Computed values

TiS2, sheet | r2SCAN | calculated Eg (direct) 0.656 eV
Mn3Sn [I4/mmm], +1.2% biaxial strain in the (001) plane | PBEsol | mean atomic volume 13.8 Å³/atom; vs experiment: unstrained Mn3Sn (P63/mmc): volume 15.77 Å³/atom (diffraction)